Mo6Os7Pt2N3 (Cm, monoclinic) by DFT (r2SCAN) => atomic volume 13.1 Å^3/atom
Cd5SeS4 (R3m) by HSE06+D3 => atomic volume 25.1 Å^3/atom
germanium ditelluride (P2_1/c, monoclinic) by r2SCAN+rVV10 => atomic volume 33.9 Å^3/atom
Sr2SeF2 (P-3m1, trigonal) by hybrid DFT (HSE06) => atomic volume 22.1 Å^3/atom
SnTa2F12 (P2_13, cubic) by DFT (r2SCAN) => atomic volume 15.6 Å^3/atom
Zn3Ta2O8 (C2/c, monoclinic) by hybrid DFT (HSE06) => atomic volume 12.4 Å^3/atom; vs measured: volume 12.26 Å³/atom (diffraction)
Al3BN4 (I-42m) by DFT (r2SCAN) => atomic volume 9.2 Å^3/atom
RbTa2W2N5 (P-6m2, hexagonal) by DFT (r2SCAN) => atomic volume 11.5 Å^3/atom